AsGe2SbTe5 (space group P3m1, #156), neutral Sb antisite on the As site (Sb_As), 36-atom cell, from the pure elements by rev-vdW-DF2 => defect formation energy -0.24 eV
In2AlSb3 (space group I-4m2), (100) surface, 4.6 Å film by r2SCAN => mean distance to the nearest neighbour 2.717 Å, distance between the film's outermost nuclei 3.462 Å, shortest distance between two atoms 2.622 Å
BeZn3S3Se (space group R3m), (11-20) surface, 7.5 Å film by PBEsol => surface energy 0.41 J/m2
ordered Ta0.5Nb0.5C (space group P-3m1, #164), (10-10) surface plane, 8.1 Å film by PBEsol => mean distance to the nearest neighbour 2.182 Å, distance between the film's outermost nuclei 6.623 Å, shortest distance between two atoms 2.135 Å
CaZrPt6 (space group P4/mmm) by PBE => lattice constant a 4.075 Å, lattice constant c 8.130 Å
O6Si2Ti (space group C2, #5) by revPBE (remark: doubtful: it includes the strain energy of another functional's geometry) => energy of formation -2.76 eV/atom
Y2CaSe4 (space group Fd-3m) by PBEsol => lattice constant a 11.86 Å, density 4.249 g/cm³, mean distance to the nearest neighbour 2.805 Å, mean distance from Ca to its 4 nearest neighbours 2.790 Å; vs expt.: Y2CaSe4 (Yb3Se4 type): density = 4.47 g/cm³ (X-ray)
AlAs2In2P (space group Imm2, #44), (010) surface plane, 18.7 Å film by r2SCAN => calculated band gap 1.31 eV
Y2GaAlN4 (yttrium gallium aluminum nitride) (space group Cm, #8), (010) surface plane, 3.5 Å film by PBEsol => electron affinity 2.05 eV
FeHSe2 (space group Pnnm, #58), (010) surface plane, 5.9 Å film by vdW-DF-C09 => density of states within about 0.2 eV of the Fermi level 0.926 states/eV per atom, spin polarisation near the Fermi level -56.38 %, largest spin moment on one atom 2.409 μB
As2In3Sb (space group P3m1, #156), neutral Sb monovacancy (V_Sb), 24-atom cell by PBEsol (remark: doubtful: the moment doesn't fit the electron count, so bands are partly filled on this k-mesh) => net spin moment of the cell 0.508 μB, largest spin moment on one atom 0.048 μB
Ag4Al3InTe8 (silver aluminum indium telluride) (space group C2, #5) by PBE => mean electron mass 0.09 m_e
24R-SiC (space group R3m), N substituting for C (site 5 of 8), 12.5% N by PBE+D3(BJ) (remark: doubtful) => calculated widest gap near the Fermi level 1.041 eV; vs expt.: undoped SiC (24R, R3m): band gap = 2.73 eV
indium(II) sulfide (space group R3m, #160) by PET-MAD-S 1.6+D3(BJ) (machine-learned potential) => volume 26.2 Å³/atom; vs expt.: InS (Pnnm): volume = 23.29 Å³/atom (diffraction)
NiS (space group Fm-3m), (110) surface, 9.9 Å film by PBE => work function 4.76 eV
TiP-type zirconium monoarsenide, neutral As monovacancy (V_As) (site 2 of 2), 32-atom cell, As-rich by LDA (remark: doubtful: it includes the strain energy of another functional's geometry) => defect formation energy 4.04 eV
alpha-quartz SiO2 (space group P3221), (0001) surface, 5.5 Å film by TPSS => ionization energy 8.30 eV; vs expt.: SiO2 (amorphous): ionisation energy = 9.4 eV
insoluble anhydrite (anhydrous calcium sulfate), (001) surface plane, 7.0 Å film by HSE06 => ionization energy 8.36 eV
NaLiNb2O6 (sodium lithium niobium oxide) (space group R3, #146) by AM05 => calculated band gap 2.99 eV
hafnium(III) nitride (space group P63/mmc, #194), (10-10) surface plane, 10.9 Å film by PBE => mean distance to the nearest neighbour 2.231 Å, distance between the film's outermost nuclei 9.588 Å, shortest distance between two atoms 2.185 Å
ordered InSe0.5S0.5 (space group R3m, #160), nanosheet, 2 layers by PBEsol+D3(BJ) (remark: doubtful) => electron affinity 4.95 eV
Nb4RuAlC2 (niobium ruthenium aluminum carbide) (space group P-3m1, #164) by r2SCAN => lattice constant a 3.087 Å, lattice constant c 27.48 Å
CIn2O (space group P3m1, #156), (11-20) surface plane, 3.7 Å film by PBE => ionization energy 5.14 eV
wurtzite indium mononitride, (11-20) surface plane, 8.8 Å film by HSE06 => ionization energy 5.91 eV